First-principles data

According to revPBE, zinc-blende ZnS (remark: doubtful: it includes the strain energy of another functional's geometry) has an energy relative to the P63mc (form 1) structure of -0.48 meV/atom.
At the DFT-PBEsol level, rhombohedral Al2NP (space group R3m, rhombohedral) shows a shear modulus (Hill average) of 45.25 GPa, a Young's modulus (Hill average) of 119.5 GPa, an elastic constant C11 of 164.1 GPa, an elastic constant C12 of 71.84 GPa, an elastic constant C13 of 73.59 GPa and an elastic constant C33 of 253.4 GPa.
According to PET-OMat-S (machine-learned potential), rhombohedral In2AlGaO6 (space group R3, rhombohedral) (+2% biaxial strain in the (0001) plane) has a volume of 11.3 Å³ per atom.
At the PET-MAD-S 1.6 (machine-learned potential) level, Au3Se2 (space group P-421m) shows an energy of formation of 0.15 eV per atom.
According to MACE-MPA-0 (machine-learned potential), monoclinic GeSi2O6 (space group C2, monoclinic) (+1.6% uniaxial strain along [100]) has a volume of 13.7 Å³ per atom.
At the r2SCAN+rVV10 level, tetragonal NbPtSi2 (space group P4/mmm, tetragonal) (remark: doubtful: it includes the strain energy of another functional's geometry) shows an energy of formation of -0.43 eV per atom.
At the PBE+D3(BJ) level, monoclinic NbSnPtS6 (space group Cm, monoclinic) (-2.4% biaxial strain in the (010) plane) shows a density of states within about 0.2 eV of the Fermi level of 0.417 states/eV per atom, an energy relative to the unstrained cell of 6.901 meV/atom and a mean in-plane stress, positive in tension of -2.198 GPa.
According to DFT-r2SCAN, monoclinic Ni3In2Sb2 (space group Cm, monoclinic) (+3% biaxial strain in the (010) plane) has a density of states within about 0.2 eV of the Fermi level of 0.422 states/eV per atom.
At the DFT-PBE level, BaCaZrTiO6 (space group F-43m) (on the lattice of BaSrZrTiO6) shows a calculated smallest direct gap of 2.347 eV.
According to DFT-PBEsol, orthorhombic Ta2O5 (space group Pmmn, orthorhombic) (on the lattice of V2O5) (remark: doubtful) has a mean electron mass of 0.98 electron masses.
According to DFT-PBEsol, rhombohedral IrCo (space group R-3m, rhombohedral) (-2.4% biaxial strain in the (11-20) plane) has a volume of 12.0 Å³ per atom.
According to DFT-r2SCAN, orthorhombic Na2ZnBr4 (space group Pnma, orthorhombic) (-2.25% biaxial strain in the (001) plane, other dimensions held) has a mean distance to the nearest neighbour of 2.543 Å, a shortest distance from Na to its first shell of neighbours of 2.873 Å and a longest distance from Na to its first shell of neighbours of 2.954 Å.
At the PET-OMat-S (machine-learned potential) level, tetragonal Mn2CoPd (space group P4/mmm, tetragonal) shows a volume of 13.5 Å³ per atom.
According to PET-OMat-S (machine-learned potential), InAl2Sb2As (space group Imm2) (remark: without LO-TO splitting) has a top optical phonon of 330 cm⁻¹.
According to DFT-PBE, orthorhombic Na3AgS2 (space group Ibam, orthorhombic) (+1% biaxial strain in the (001) plane) (remark: doubtful) has a hole mass (harmonic mean over directions) of 1.257 m_e.
At the PET-OMAD-S (machine-learned potential) level, orthorhombic GaInPSb (space group Pmm2, orthorhombic) (-1% biaxial strain in the (001) plane) (remark: without LO-TO splitting) shows a top optical phonon of 303 cm⁻¹.
According to GFN1-xTB (tight binding), trigonal Ga5AlP6 (space group P3m1, trigonal) (-1% uniaxial strain along [1-100]) has a volume of 22.2 Å³ per atom.
At the DFT-PBE level, tetragonal DyCuNiSb2 (space group P4/nmm, tetragonal) shows an energy of formation of -0.46 eV per atom.
According to DFT (LDA), tetragonal AlSiGeTaO8 (space group I-4m2, tetragonal) (+1% biaxial strain in the (001) plane) (remark: doubtful) has a hole mass (harmonic mean over directions) of 1.413 m_e.
According to DFT-PBEsol, L12 Ni3Mn (space group Pm-3m, cubic) (+0.5% biaxial strain in the (111) plane) has a volume of 10.8 Å³ per atom. Experiment gives unstrained Ni3Mn (Pm-3m) a volume of 11.60 Å³/atom (diffraction).
At the DFT-PBEsol level, rhombohedral ordered Cd0.5Zn0.5O (space group R3m, rhombohedral) shows a lattice constant a of 3.354 Å, a lattice constant c of 16.96 Å, a density of 6.323 g/cm³ and a mean distance to the nearest neighbour of 2.013 Å.
At the DFT-PBE level, tetragonal KLaHf2O6 (space group I-42m, tetragonal) shows a hole mass (harmonic mean over directions) of 1.259 m_e.
At the rigid-ion Morse (force field) level, brookite TiO2 (space group Pbca, orthorhombic) (-1.5% uniaxial strain along [010]) shows an energy relative to the unstrained cell of 1.885 meV/atom and a uniaxial stress, positive in tension of -3.713 GPa.
At the SevenNet-0 (machine-learned potential) level, monoclinic Al3As2Sb (space group Cm, monoclinic) shows a volume of 25.5 Å³ per atom.
According to SevenNet-l3i5 (machine-learned potential), orthorhombic AlNbO4 (space group Cmmm, orthorhombic) (remark: without LO-TO splitting) has a top optical phonon of 769 cm⁻¹.
According to SevenNet-0+D3(BJ) (machine-learned potential), La4CuGaO8 (space group C2/m) has an energy of formation of -2.84 eV per atom.
According to PET-OMat-S (machine-learned potential), rhombohedral ZrSiC2 (space group R3m, rhombohedral) (+3% biaxial strain in the (0001) plane) has a lowest optical phonon at the zone centre (negative if imaginary) of 152.0 cm⁻¹.
At the MACE-MPA-0 (machine-learned potential) level, tetragonal HfGeO4 (space group I-4m2, tetragonal) shows a shear modulus (Hill average) of 62.72 GPa, a Young's modulus (Hill average) of 167.3 GPa, an elastic constant C11 of 279.1 GPa, an elastic constant C12 of 93.26 GPa, an elastic constant C13 of 128.4 GPa and an elastic constant C33 of 254.1 GPa.
At the DFT-PBEsol level, CoPdSi2 (space group P21) (+1% biaxial strain in the (100) plane) shows a density of states within about 0.2 eV of the Fermi level of 0.425 states/eV per atom, an energy relative to the unstrained cell of 1.789 meV/atom and a mean in-plane stress, positive in tension of 2.379 GPa.
At the PET-OMat-S (machine-learned potential) level, cubic CrVF6Cl2 (space group Fm-3m, cubic) shows a volume of 13.2 Å³ per atom.
According to rSCAN, zinc-blende Si0.5Sn0.5 (+1% uniaxial strain along [111]) has a volume of 27.5 Å³ per atom.
At the DFT-PBEsol level, trigonal Al6N5As (space group P3m1, trigonal) shows a density of 3.464 g/cm³, a mean distance to the nearest neighbour of 1.937 Å, a lattice constant a of 3.073 Å, a lattice constant c of 17.99 Å and a mean distance from the As site to its 4 nearest neighbours of 2.940 Å.